Simulation summary

CoNi3Si8 (R-3m), -1% uniaxial strain along [100] by LDA -> lattice constant a 3.747 Å, lattice constant c 36.98 Å, density 5.059 g/cm³, mean distance to the nearest neighbour 2.283 Å, shortest distance from Si to its first shell of neighbours 2.254 Å, longest distance from Si to its first shell of neighbours 2.659 Å
Cd₃PBi (#67) by PBEsol -> lattice constant a 7.681 Å, lattice constant b 10.60 Å, lattice constant c 6.340 Å, density 7.427 g/cm³, mean distance to the nearest neighbour 2.696 Å, shortest distance from Bi to its first shell of neighbours 3.012 Å
AlB2N2P (Imm2), -3.6% biaxial strain in the (001) plane by PBEsol -> lattice constant a 2.466 Å, lattice constant b 4.066 Å, lattice constant c 14.72 Å, density 2.421 g/cm³, mean distance to the nearest neighbour 1.579 Å, shortest distance from Al to its first shell of neighbours 1.856 Å
Al₂B₂N₃P (#38) by PBEsol -> lattice constant a 3.004 Å, lattice constant b 5.952 Å, lattice constant c 8.841 Å, density 3.122 g/cm³, mean distance to the nearest neighbour 1.771 Å
3R-NbSe2 (R3m), -4.5% biaxial strain in the (0001) plane by PBE+D3(BJ) -> lattice constant a 3.262 Å, lattice constant c 18.88 Å, density 7.181 g/cm³, mean distance to the nearest neighbour 2.563 Å, shortest distance from Nb to its first shell of neighbours 2.562 Å, longest distance from Nb to its first shell of neighbours 2.565 Å [lab value: unstrained NbSe2 (3R, R3m): a = 3.45 Å; unstrained NbSe2 (P63/mmc): density = 6.28 g/cm³]
ZrSiO₄ (#166) by PBE -> lattice constant a 5.547 Å, lattice constant c 30.93 Å, density 2.216 g/cm³, mean distance to the nearest neighbour 1.756 Å, shortest distance from Zr to its first shell of neighbours 1.909 Å, longest distance from Zr to its first shell of neighbours 2.005 Å [lab value: ZrSiO4 (zircon, I41/amd): density = 4.65 g/cm³ (specific gravity)]
CsGeI2Br (Pmmm) by PBEsol -> lattice constant a 4.336 Å, lattice constant b 5.416 Å, lattice constant c 7.972 Å, density 4.783 g/cm³, mean distance to the nearest neighbour 3.075 Å, shortest distance from Cs to its first shell of neighbours 3.961 Å
HfSn₃S₈ (#10) by PBE+D3(BJ) -> lattice constant a 6.353 Å, lattice constant b 3.644 Å, lattice constant c 11.61 Å, density 4.888 g/cm³, mean distance to the nearest neighbour 2.564 Å, β of the conventional cell 90.82 °
β-tridymite SiO₂ (#194) by PBEsol -> lattice constant a 5.259 Å, lattice constant c 8.582 Å, density 1.942 g/cm³, mean distance to the nearest neighbour 1.610 Å, shortest distance from O to its first shell of neighbours 1.610 Å, longest distance from O to its first shell of neighbours 1.610 Å [lab value: a = 5.05, c = 8.27 Å (HP tridymite, high-temperature phase, listed with 460 C), density = 2.2 g/cm³ (high tridymite, high-temperature form)]
Ag₂CoVO₄ (#13) by PBE+U -> lattice constant a 6.523 Å, lattice constant b 6.083 Å, lattice constant c 5.298 Å, β of the conventional cell 105.6 °
As₂AlB₃N₆ (#156) by PBE+D3(BJ) -> lattice constant a 2.670 Å, lattice constant c 21.12 Å, density 3.735 g/cm³, mean distance to the nearest neighbour 1.717 Å
Ta2O5 (Cmmm), -1.6% biaxial strain in the (001) plane by LDA -> lattice constant a 3.760 Å, lattice constant b 12.74 Å, lattice constant c 3.856 Å, density 7.944 g/cm³, mean distance to the nearest neighbour 1.906 Å, shortest distance from O to its first shell of neighbours 1.866 Å [lab value: unstrained Ta2O5 (phase not stated): density = 8.2 g/cm³ (printed as specific gravity)]
ZrTa₂C₃ (#12) by PBEsol -> lattice constant a 16.59 Å, lattice constant b 3.190 Å, lattice constant c 5.524 Å, density 11.78 g/cm³, mean distance to the nearest neighbour 2.238 Å
NiCu₃ (#12) by PBEsol -> lattice constant a 8.286 Å, lattice constant b 2.506 Å, lattice constant c 4.324 Å, density 9.370 g/cm³, mean distance to the nearest neighbour 2.487 Å, β of the conventional cell 100.2 °
TaNbVN₃ (#156), at 6 GPa by PBEsol -> lattice constant a 2.885 Å, lattice constant c 16.05 Å, density 10.54 g/cm³, mean distance to the nearest neighbour 2.127 Å, shortest distance from N to its first shell of neighbours 2.070 Å, longest distance from N to its first shell of neighbours 2.177 Å
Ta₂AsP (#44), (001)-plane biaxial strain: -3% by r2SCAN -> lattice constant a 3.264 Å, lattice constant b 3.300 Å, lattice constant c 11.94 Å, density 12.09 g/cm³, mean distance to the nearest neighbour 2.523 Å, shortest distance from As to its first shell of neighbours 2.563 Å
Sn2SiGe3 (Imm2) by PBEsol -> lattice constant a 4.171 Å, lattice constant b 4.191 Å, lattice constant c 17.86 Å, density 5.142 g/cm³, mean distance to the nearest neighbour 2.520 Å, shortest distance from Ge to its first shell of neighbours 2.462 Å
IrRhPt₆ (#187) by r2SCAN -> lattice constant a 5.464 Å, lattice constant c 4.658 Å, density 20.21 g/cm³, mean distance to the nearest neighbour 2.715 Å, shortest distance from Rh to its first shell of neighbours 2.732 Å, longest distance from Rh to its first shell of neighbours 2.808 Å
Tb2Gd3Hg3 (P63/mcm) by PBE+U -> lattice constant a 9.012 Å, lattice constant c 6.605 Å
Cs₃YBr₆ (#225), at 6 GPa by r2SCAN -> lattice constant a 11.39 Å, density 4.343 g/cm³, mean distance to the nearest neighbour 2.970 Å, shortest distance from Cs to its first shell of neighbours 3.040 Å, longest distance from Cs to its first shell of neighbours 4.033 Å, change in volume -20.86 %
Ag₂CuSn (#31), (100)-plane biaxial strain: -0.8% by PBEsol -> lattice constant a 4.647 Å, lattice constant b 4.936 Å, lattice constant c 5.811 Å, density 9.916 g/cm³, mean distance to the nearest neighbour 2.799 Å, shortest distance from Cu to its first shell of neighbours 2.831 Å
Lu₂CoAl₈ (#123), at 6 GPa by PBEsol -> lattice constant a 4.062 Å, lattice constant c 10.74 Å, density 5.855 g/cm³, mean distance to the nearest neighbour 2.656 Å, shortest distance from Co to its first shell of neighbours 2.398 Å, longest distance from Co to its first shell of neighbours 2.398 Å
CuAlCr2Te6 (R3) by PBEsol -> lattice constant a 6.867 Å, lattice constant c 17.36 Å, density 6.749 g/cm³, mean distance to the nearest neighbour 2.676 Å
ThO₂ (#225) by r2SCAN -> lattice constant a 5.602 Å, density 9.977 g/cm³, mean distance to the nearest neighbour 2.426 Å [lab value: a = 5.62 Å (thorianite), density = 9.86 g/cm³ (thorianite, cubic)]
CdHg₂Te₃ (#5), -0.75% axial strain in the [100] direction by PBEsol -> lattice constant a 7.733 Å, lattice constant b 4.542 Å, lattice constant c 10.24 Å, density 8.281 g/cm³, mean distance to the nearest neighbour 2.746 Å, shortest distance from Cd to its first shell of neighbours 2.797 Å
tetragonal PbTiO3 (P4mm) by PBE -> lattice constant a 3.842 Å, lattice constant c 4.761 Å, density 7.162 g/cm³, mean distance to the nearest neighbour 1.993 Å, shortest distance from Ti to its first shell of neighbours 1.747 Å, longest distance from Ti to its first shell of neighbours 1.747 Å [lab value: a = 3.899, c = 4.167 Å (158 K, diffraction), density = 7.78 g/cm³ (ceramic)]
In2PAs (P-4m2) by PBEsol -> lattice constant a 4.223 Å, lattice constant c 5.969 Å, density 5.233 g/cm³, mean distance to the nearest neighbour 2.572 Å, shortest distance from In to its first shell of neighbours 2.558 Å, longest distance from In to its first shell of neighbours 2.615 Å
Sr₂LuNi₃O₇ (#25) by PBE+U -> lattice constant a 3.884 Å, lattice constant b 11.31 Å, lattice constant c 3.779 Å
InGaAsSb (#160) by PBEsol -> lattice constant a 4.308 Å, lattice constant c 21.35 Å, density 5.535 g/cm³, mean distance to the nearest neighbour 2.609 Å, shortest distance from In to its first shell of neighbours 2.629 Å, longest distance from In to its first shell of neighbours 2.741 Å
Bi₄S₃Te₃ (#160), (0001)-plane biaxial strain: +1% by PBE+D3(BJ) -> lattice constant a 4.228 Å, lattice constant c 57.02 Å, density 7.417 g/cm³, mean distance to the nearest neighbour 2.961 Å, shortest distance from S to its first shell of neighbours 2.783 Å, longest distance from S to its first shell of neighbours 3.014 Å
Hf₃Ti₂Ga₃ (#193), (0001)-plane biaxial strain: +1.6% by PBEsol -> lattice constant a 7.908 Å, lattice constant c 5.322 Å, density 9.682 g/cm³, mean distance to the nearest neighbour 2.734 Å, shortest distance from Hf to its first shell of neighbours 2.760 Å, longest distance from Hf to its first shell of neighbours 3.341 Å
Mn3Co3GaGe (P4mm) by PBEsol -> lattice constant a 3.811 Å, lattice constant c 6.284 Å, density 8.805 g/cm³, mean distance to the nearest neighbour 2.432 Å, shortest distance from Co to its first shell of neighbours 2.416 Å, longest distance from Co to its first shell of neighbours 2.697 Å